First-principles data

According to r2SCAN+rVV10, Bi₄GaB₁₁S₂₄ [P1] has a formation energy ΔE_cp relative to the most competing phases of 42 meV/atom.
According to r2SCAN+D4, Sb₂AsS₂ [C2/m] has an atomic volume of 24.7 Å^3/atom. Measurements on it find a volume of 24.04 Å³/atom (diffraction).
At the r2SCAN+rVV10 level, ordered Cs₀.₅Li₀.₅Cl [P4/nmm] shows an atomic volume of 27.7 Å^3/atom.
According to r2SCAN+rVV10, Ti₄Au₃Cd₅ [P4/mmm] has a highest Drude plasma frequency along any direction of 4.54 eV and a ħω_p,max − ħω_p,min of 1.41 eV.
At the HSE06 level, TlICl₂ [R-3m] shows a calculated smallest direct band-gap energy E_g,dir of 3.08 eV.
At the r2SCAN level, CoNiCuGa₃ [P2/m] shows a calculated bandgap energy of 0.00 eV.
According to r2SCAN, Y₂MgCu₂ [Cmmm] has an atomic volume of 21.9 Å^3/atom. Experimentally, Y2MgCu2 (P4/mbm) has a volume of 21.76 Å³/atom (diffraction).
At the r2SCAN level, Th3P4-type Th₃Sb₄ shows a dω/dP of the highest-frequency Γ-point mode of 3.01 cm⁻¹ per GPa, a −∂ln ω/∂ln V of the highest-frequency phonon at Γ of 1.70, a pressure coefficient of the highest-frequency Raman mode of 2.83 cm⁻¹ per GPa, a lowest Grüneisen coefficient of Brillouin-zone-centre vibrations with frequencies exceeding 50 cm⁻¹ of 0.88, a bulk modulus from hydrostatic compression of 81 GPa and a highest Γ-point phonon frequency without LO–TO splitting of 144 1/cm.
At the r2SCAN level, Na₅TaO₅ [C2/c] shows a theoretical density of 4.09 g cm⁻³, a formation energy ΔE_cp relative to the most competing phases of -1 meV/atom and an E_coh of 4.71 eV per atom.
According to r2SCAN, Sc2WN4 [Fd-3m] has a net magnetization of 0.00 μB/atom.
According to r2SCAN, Tl2MgCl2F2 [I4/mmm] has an electronic dielectric permittivity ε_el (r2SCAN meta-GGA) of 3.81.
According to PBEsol, ScBeC [P-6m2] has a formation energy of -0.53 eV per atom.
At the HSE06 level, Cs₂HfF₆ [P-3m1] shows a calculated smallest direct band-gap energy E_g,dir of 9.57 eV.
At the r2SCAN+D4 level, LaBiO₂Cl₂ [P4/nmm] shows a net magnetization of 0.00 μB/atom.
At the r2SCAN level, YPtIn [P-62m] shows an atomic volume of 21.7 Å^3/atom.
At the optB86b-vdW level, Y₂NH₂ [P-3m1] shows a formation energy of -1.24 eV per atom.